When HfTiO₄ (hafnium titanate) (C2/m, no. 12) (shear strain of +2.25% between the [010] and [001] directions) is calculated with PBEsol (remark: doubtful: the cells may differ in a second way, such as a distortion that only some of them made, so their differences needn't come from the stated change), the theoretical bandgap energy is 2.7 eV. Experimentally, HfTiO4 (orthorhombic, Pbcn) has an optical gap of 3.42 eV (film, annealed, indirect allowed transition, XPS Hf:Ti 0.38:0.62, optical absorption). When β-stannous sulfide (Cmcm, no. 63) is calculated with revPBE, the theoretical bandgap energy is 0.4 eV. As measured, SnS (phase not stated) has a band gap of 1.11 eV (77 K, optical absorption). When In₆AlAs₄Sb₃ (Imm2, no. 44) is calculated with PBE+D3(BJ), the theoretical bandgap energy is 0.0 eV. We ran revPBE on GaAlN₂ (P3m1, no. 156) (remark: without LO-TO splitting) and found that its top zone-centre optical mode is 675 cm⁻¹. When CsCl-type CsBr (Pm-3m) is calculated with GW (G₀W₀@PBE), the theoretical direct band gap is 6.593 eV. Experiment gives CsBr (Pm-3m) a band gap of 7.5 eV (mean value). We ran LDA on SnGe₂SeTe₂ (P3m1, no. 156) and found that its volume is 26 A^3/atom. We ran PBE on CsW2N6 (Fd-3m) and found that its formation energy is 0.5 eV per atom. We ran PBEsol on a sheet of SrBiO2F and found that its reciprocal of the direction-averaged inverse hole effective mass is 0.445 mₑ. We ran GFN1-xTB (tight binding) on ZrTi₃N₄ (Imma, no. 74) and found that its energy relative to the ordered P4/mmm structure is -71.91 meV atom⁻¹. When CdZn₃S₂Se₂ (P3m1, no. 156) (biaxially strained by -1.2% in the (0001) plane) is calculated with PBE, the lattice constant a is 3.969 angstrom, the lattice parameter c is 13.43 angstrom, the crystallographic density D_x is 4.811 g/cm³, the average distance from each atom to its closest neighbor is 2.432 angstrom, the distance from cadmium to the closest atom in its first coordination shell is 2.547 angstrom and the maximum distance from Cd to its first-shell neighbors is 2.599 angstrom. When wurtzite indium monophosphide is calculated with PBEsol, the crystallographic density D_x is 4.782 g/cm³, the average distance from each atom to its closest neighbor is 2.541 angstrom, the lattice constant a is 4.146 angstrom, the lattice parameter c is 6.804 angstrom and the ⟨d_NN⟩ (P site, 4-fold coordination) is 2.543 angstrom. As measured, InP (P63mc) has a = 4.142, c = 6.801 Å (nanostructure, X-ray diffraction). As measured, InP (zincblende, F-43m) has a density of 4.78 g/cm³. We ran PBEsol on V₂Se₈I (I422, no. 97) (with the lattice vectors of Ta₂Se₈I) and found that its theoretical bandgap energy is 0.0 eV. When In2PAs (P3m1) is calculated with LDA, the lattice constant a is 4.190 angstrom, the lattice parameter c is 20.54 angstrom, the crystallographic density D_x is 5.352 g/cm³ and the average distance from each atom to its closest neighbor is 2.550 angstrom. When CoPt₂Ni (P3m1, no. 156) (biaxially strained by +3% in the (0001) plane) is calculated with PBEsol, the near-Fermi-level density of states (DOS, window half-width ≈ 0.2 eV) is 1.169 states/eV per atom, the mean Fermi speed is 2.990 10⁵ m/s, the near-E_F spin polarization is -63.37 %, the maximum spin magnetic moment on a single atom is 1.953 μ_B, the strain energy is 29.56 meV atom⁻¹ and the mean in-plane normal stress in the tension-positive convention is 11.12 GPa. We ran PBE on Ti2IrNiSi2 (P21/m) (+1.5% uniaxial strain along [001], other dimensions held) and found that its strain energy is 3.015 meV atom⁻¹ and its uniaxial normal stress (compression negative) is 4.671 GPa. When CsHg₄As₃ (P4/mmm, no. 123) is calculated with PET-OMat-S (machine-learned potential), the volume is 29 A^3/atom. We ran vdW-DF-cx on Ag₂Cd (I4/mmm, no. 139) (biaxially strained by -1.5% in the (001) plane) and found that its volume is 18 A^3/atom. We ran r²SCAN+rVV10 on CuH₄VO₄ (P-1, no. 2) (remark: doubtful) and found that its conduction-band effective mass is 8.96 mₑ. We ran WC on layered Li₂MnO₃ (C2/m, no. 12) (uniaxial strain ε = +1.6% along [010]) and found that its maximum spin magnetic moment on a single atom is 2.321 μ_B. In the lab, unstrained Li2MnO3 (monoclinic layered honeycomb, C2/m) shows an ordered moment of 2.29 μB (single crystal, for Mn, 10 K, single-crystal neutron diffraction). We ran PBE on rock-salt zinc monosulfide (Fm-3m, no. 225) and found that its Voigt–Reuss–Hill shear modulus is 44.49 GPa, its aggregate Young's modulus Y (VRH) is 114.0 GPa, its elastic stiffness coefficient c11 is 133.9 GPa, its elastic stiffness coefficient c12 is 63.25 GPa, its elastic stiffness coefficient c44 is 51.93 GPa and its ν (Hill average) is 0.281. In the lab, ZnS (phase not stated) shows a Poisson's ratio of 0.3. In the lab, ZnS (sphalerite, F-43m) shows a shear modulus of 31.5 GPa (298 K). In the lab, ZnS (zincblende, F-43m) shows a Young's modulus of 75 GPa. We ran SevenNet-l3i5 (machine-learned potential) on Sc₂InGaS₆ (P-3m1, no. 164) and found that its formation energy is -1.0 eV per atom. We ran PBE+U on Eu₅Mn₂Si₆ (R-3m, no. 166) and found that its maximum spin magnetic moment on a single atom is 6.870 μ_B. When PbSi₂C₃ (P3m1, no. 156) (under 6 GPa) is calculated with PBEsol, the volume change is -3.271 %. When V₄GaTe₈ (F-43m, no. 216) is calculated with PBEsol, the theoretical bandgap energy is 0.0 eV. We ran B3LYP on beta-trisilicon tetranitride (relaxed from P63) and found that its theoretical bandgap energy is 6.3 eV. Experiment gives Si3N4 (amorphous) a band gap of 5.0 eV (approximate value). When Ag₂S (disilver sulfide) (Pn-3m, no. 224) is calculated with PBE+D3 (remark: doubtful), the reciprocal of the direction-averaged inverse hole effective mass is 0.612 mₑ, the Voigt–Reuss–Hill shear modulus is 2.69 GPa, the aggregate Young's modulus Y (VRH) is 7.94 GPa, the elastic stiffness coefficient c11 is 57.12 GPa and the elastic stiffness coefficient c12 is 54.54 GPa. In experiments on Ag2S (β), the hole mass is 0.23 m_e. When CsK₃Cl₄ (Pm-3m, no. 221) is calculated with CHGNet 0.3.0 (machine-learned potential) (remark: without LO-TO splitting), the top zone-centre optical mode is 163 cm⁻¹. When NbVTi₂Si₄ (Pmmm, no. 47) is calculated with WC, the near-Fermi-level density of states (DOS, window half-width ≈ 0.2 eV) is 0.578 states/eV per atom. We ran GLLB-SC on K₂AuAs (Cmcm, no. 63) (biaxially strained by +1% in the (001) plane) and found that its conduction-band effective mass is 0.36 mₑ. We ran CHGNet 0.3.0 (machine-learned potential) on TbRhSi3 (I4mm) (+1.5% biaxial strain in the (001) plane) and found that its strain energy is 2.014 meV atom⁻¹ and its mean in-plane normal stress in the tension-positive convention is 1.170 GPa. We ran r2SCAN on SnGe (Imm2, no. 44) (uniaxial strain ε = +1.2% along [010]) and found that its lattice constant a is 4.320 angstrom, its unit-cell parameter b is 4.386 angstrom, its lattice parameter c is 18.38 angstrom, its crystallographic density D_x is 5.474 g/cm³, its average distance from each atom to its closest neighbor is 2.621 angstrom and its distance from tin to the closest atom in its first coordination shell is 2.654 angstrom. When HfNbO₄ (P4/mmm, no. 123) is calculated with PBE, the near-Fermi-level density of states (DOS, window half-width ≈ 0.2 eV) is 0.781 states/eV per atom.